[PET-OMat-S (machine-learned potential)] PtCu2 [P-3m1]: volume = 13 Å³ per atom
[PET-OMAD-S (machine-learned potential)] GaAlAsBi [I212121]: bulk modulus = 51 GPa
[HSE06@PBE] tetragonal ZnPbO2 [P4mm], under uniaxial strain of -3% in the [100] direction: calculated smallest direct gap = 3.032 eV
[TPSS] K2AgVS4 [Fddd]: calculated band gap = 1.4 eV
[r²SCAN] cubic Ni3Ga [Fm-3m]: volume = 11 Å³ per atom
[GGA-PBEsol] PdCuAl4 [P4/mmm]: calculated band gap = 0.0 eV
[GGA-PBE] trigonal Sn4CuAu3 [P-3m1], (0001) in-plane biaxial strain of +2%: lattice constant a = 4.446 Å, lattice constant c = 10.87 Å, density = 10.07 g/cm³, mean distance to the nearest neighbour = 2.771 Å, shortest distance from Sn to its first shell of neighbours = 2.839 Å, longest distance from Sn to its first shell of neighbours = 2.941 Å
[HSEsol] α-quartz silicon dioxide, (0001) in-plane biaxial strain of -3%: calculated smallest direct gap = 7.978 eV; vs experiment: unstrained SiO2 (P42/mnm): optical gap 8.75 eV (single crystal, 290 K, optical absorption threshold)
[PET-OMAD-S+D3(BJ) (machine-learned potential)] cubic sodium iodide (NaI) [Fm-3m], (111) in-plane biaxial strain of -0.5%: energy relative to the unstrained cell = 0.150 meV/atom, mean in-plane stress, positive in tension = -0.153 GPa
[GFN1-xTB (tight binding)] hexagonal ordered W0.5Mo0.5S2 [P-6m2] (remark: doubtful: it relaxed to a cell whose proportions differ from the given one's by over 8%; without LO-TO splitting): highest zone-center phonon = 445 cm⁻¹
[GGA-PBEsol] tetragonal Ag2LaNdO4 [I-4m2], fixed Na2LaNdO4 cell: density of states within about 0.2 eV of the Fermi level = 1.484 states/eV per atom, spin polarisation near the Fermi level = 97.71 %, largest spin moment on one atom = 2.750 μB
[r²SCAN+D3(BJ)] monoclinic HfPtSe4 [C2/m], -1.5% equibiaxial strain in (100), other strain components zero: energy relative to the unstrained cell = 4.897 meV/atom, mean in-plane stress, positive in tension = -2.164 GPa